First-principles data

According to GGA-PBE, NiAs-type NiTe has a volume per atom of 18.6 Å³ per atom. When NiTe (P63/mmc) is measured, the volume is 18.45 Å³/atom (diffraction). At the GGA-PBEsol level, Al2 As2 Ga1 P1 (P3m1, No. 156) (at 0.5 GPa) shows a lattice constant a of 3.955 Å, a lattice parameter c of 9.677 Å, a density of 3.857 g/cm3, a nearest-neighbor distance averaged over all atoms of 2.406 Å, a minimum first-shell distance around Ga of 2.433 Å and a first-shell Ga bond distance (max.) of 2.442 Å. According to GGA-PBEsol, Be1 C1 Ge1 Te1 (I212121, No. 24) has a volume per atom of 16.6 Å³ per atom. At the GW (G0W0@PBE) level, AlBN2 (P-6m2) shows a calculated VBM–CBM gap of 4.08 eV.